With r2SCAN meta-GGA, we obtain for LuPSe (Pnma) a bulk modulus of 85 GPa. With r2SCAN meta-GGA, we obtain for NaCaSbO4 (P21/c) a bulk modulus of 72 GPa. Calculations on Lu8Si4O19(O2) (P1) with r2SCAN meta-GGA yield a bulk modulus of 108 GPa. With r2SCAN meta-GGA, we obtain for K3Hf4Ta2N9 (C2/m) a bulk modulus of 139 GPa. With r2SCAN+rVV10, we obtain for MgZnSe2 (Pmn21) a bulk modulus of 58 GPa. With r2SCAN+rVV10, we obtain for Ta2FeCoSiSb (Pmn21) a bulk modulus of 205 GPa. Calculations on CdAl2SiSb4 (I-42m) with r2SCAN+rVV10 yield a bulk modulus of 56 GPa. Calculations on FeCo2Sn3 (Cmmm) with DFT (PBEsol) yield a bulk modulus of 136 GPa. Calculations on PbGa3Te3I2 (P3m1) with r2SCAN+rVV10 yield a bulk modulus of 22 GPa. Calculations on Co3Al2O8 (R-3m) with r2SCAN meta-GGA yield a bulk modulus of 218 GPa. Calculations on MgBe2(PO4)2 (P-3) with r2SCAN meta-GGA yield a bulk modulus of 130 GPa. With r2SCAN meta-GGA, we obtain for RbNbTe2 (P63/mmc) a bulk modulus of 46 GPa. Calculations on Ag2Ta3S6 (P63/mmc) with r2SCAN meta-GGA yield a bulk modulus of 90 GPa. Calculations on Cu6PtO8 (P2/m) with r2SCAN meta-GGA yield a bulk modulus of 65 GPa. With r2SCAN+rVV10, we obtain for Al2TaSbO8 (Imm2) a bulk modulus of 234 GPa. Calculations on rhenium heptoxide (R-3) with r2SCAN meta-GGA yield a bulk modulus of 13 GPa. With r2SCAN meta-GGA, we obtain for CaScGaO4 (Pnma) a bulk modulus of 174 GPa. With r2SCAN meta-GGA, we obtain for Mo2GaAlGe2 (C2) a bulk modulus of 174 GPa. With r2SCAN+rVV10, we obtain for Li4UO5 (I4/m) a bulk modulus of 93 GPa. Calculations on Na7Ba4CaMg4SiO4(PO4)7 (P1) with r2SCAN meta-GGA yield a bulk modulus of 90 GPa. With r2SCAN+rVV10, we obtain for K12(AsO5)(AsO4)3 (P1) a bulk modulus of 33 GPa. Calculations on LiMoO2 (R-3m) with r2SCAN+U yield a bulk modulus of 101 GPa. With r2SCAN+rVV10, we obtain for Rh4Ge3Bi (R3) a bulk modulus of 92 GPa. With r2SCAN meta-GGA, we obtain for Sr4ZrGe3O12 (Im-3m) a bulk modulus of 188 GPa. With r2SCAN meta-GGA, we obtain for KTa6Se8 (P-3) a bulk modulus of 89 GPa. With r2SCAN+U, we obtain for Mn2CrSbO6 (P-1) a bulk modulus of 163 GPa. With r2SCAN meta-GGA, we obtain for Fe2AlB2 (P2/m) a bulk modulus of 249 GPa. Measurements on Fe2AlB2 (Cmmm) find a bulk modulus of 162.4 GPa (298 K, mechanical resonance). Calculations on Rh2GaAs (P21) with r2SCAN+rVV10 yield a bulk modulus of 117 GPa. With r2SCAN+rVV10, we obtain for BaMg2N2 (P-3m1) a bulk modulus of 94 GPa. With r2SCAN meta-GGA, we obtain for zinc metavanadate (Cmce) a bulk modulus of 50 GPa. When ZnV2O6 (monoclinic ambient phase, C2/m) is measured, the bulk modulus is 129 GPa (300 K, high-pressure synchrotron powder XRD). Calculations on Fe2Pt (Cmmm) with r2SCAN meta-GGA yield a bulk modulus of 197 GPa. With r2SCAN meta-GGA, we obtain for ErNi4B (P6/mmm) a bulk modulus of 180 GPa.